Computed values

Compound & Space group & Case & experiment & Theory & Result \\
\hline
rhombohedral WTeO6 & #148 & - & - & r2SCAN & electronic part of the relative permittivity (εel) 5.32; minimum optical phonon frequency at q = 0 182 cm^-1; highest Γ-point phonon frequency including LO–TO splitting 974 cm^-1 \\
orthorhombic NaLaCu2As2 & #58 & - & - & r2SCAN & ρ_calc 5.84 g/cm³; E_compound − E_competing phases 8 meV atom⁻¹; cohesive energy Ec 3.88 eV per atom; D(EF) 0.05 per eV per atom \\
inverse perovskite Ca3SnN & - & - & - & r2SCAN, from the Fermi surface & average plasma frequency 3.06 eV \\
orthorhombic ordered InSe0.5S0.5 & #51 & - & - & r2SCAN+rVV10 & total magnetic moment per atom 0.0 μB/atom \\
monoclinic BaTe2O5 & #13 & temperature: 300, mass of: Ba, mass: 226.0 & - & Boltzmann equation in r2SCAN, with Ba's mass set to 226 & coherence fraction κC/(κP + κC) at 300 K from r2SCAN BTE calculations with one element's mass modified 14 %; relative weight of four-phonon processes in the scattering of heat-conducting phonons at 300 K after changing the mass of one atomic species (r2SCAN Boltzmann transport) 10 %; Λ50 at 300 K (phonon BTE, r2SCAN, mass of one element changed) 12.1 nm \\
tetragonal CaSiB5 & #99 & - & - & r2SCAN & smallest principal value of ħω_p 3.53 eV; solar-weighted absorptance of a planar surface 55 %; −ε1/ε2 at 800 nm 1.53; spectral reflectance at 800 nm 34 %; light transmittance τv of a layer of thickness 10 nm under daylight illumination 73 %; reflectance contrast between polarisations at 800 nm 85 points \\
monoclinic Bi2TiMoO8 & #5 & - & - & HSE06 & V/N 13 Å3/atom \\
tetragonal ThRuP & #109 & - & - & r2SCAN & formation energy -1.1 eV per atom \\
tetragonal Li2PdH4 & #139 & - & - & r2SCAN's bands fitted to HSE06's (with spin-orbit coupling) & bandgap of the input band structure (HSE06 with spin-orbit coupling, negative if the bands overlap) 2.37 eV \\
tetragonal Zr2Cu & #140 & - & Zr2Cu (I4/mmm): volume 19.33 Å³/atom (diffraction) & r2SCAN & V/N 19 Å3/atom \\
SnSiF6 & P1 & - & - & PBEsol & formation energy -2.8 eV per atom \\
SrPbSn & P-3m1 & - & - & r2SCAN+rVV10 & formation energy -0.6 eV per atom \\